DFT results

* AuLiCuPSe4 in I-4, +1% uniaxial strain along [001]: r2SCAN+SOC atomic volume 22 Å3/atom
* Zr4Se3S in I4mm: HSE atomic volume 20 Å3/atom
* Ba2LaNbO6 in I4/m: r2SCAN+rVV10 atomic volume 16 Å3/atom [experiment: Ba2LaNbO6 (C2/m): volume 16.10 Å³/atom (diffraction)]
* RbTlSe in R3m: MS0 atomic volume 38 Å3/atom
* MoAl in P63/mmc: MS2 atomic volume 15 Å3/atom
* WO3 in Pm-3m: HISS+SOC atomic volume 13 Å3/atom [experiment: WO3 (P21/c): volume 13.22 Å³/atom (diffraction)]
* Mg2AlGeP in P21/m: GGA-PBEsol atomic volume 20 Å3/atom
* SnGe3Si6 in R3m, -1.2% biaxial strain in the (0001) plane: GFN1-xTB (tight binding) atomic volume 23 Å3/atom
* Nb2Ru in I4/mmm: r²SCAN atomic volume 17 Å3/atom
* CuAuHgSiSe4 in I-4: BEEF-vdW atomic volume 25 Å3/atom
* CdHg2ZnS4 in Cm: Stillinger-Weber (force field) atomic volume 24 Å3/atom
* YTeBr in P4/nmm: r²SCAN atomic volume 28 Å3/atom
* SrGaB2S2O4 in P-1: GGA-PBEsol atomic volume 14 Å3/atom
* Zr3GeO8 in I-42m, +2% biaxial strain in the (110) plane: rigid-ion Morse (force field) atomic volume 11 Å3/atom [experiment: unstrained Zr3GeO8 (I-42m): volume 10.91 Å³/atom (diffraction)]
* Sr4Sb2O in I4mm: GGA-PBEsol atomic volume 30 Å3/atom
* geikielite (MgTiO3) in R-3, +2% biaxial strain in the (11-20) plane: PET-OMat-S+D3(BJ) (machine-learned potential) atomic volume 11 Å3/atom [experiment: unstrained MgTiO3 (R-3): volume 10.25 Å³/atom (diffraction)]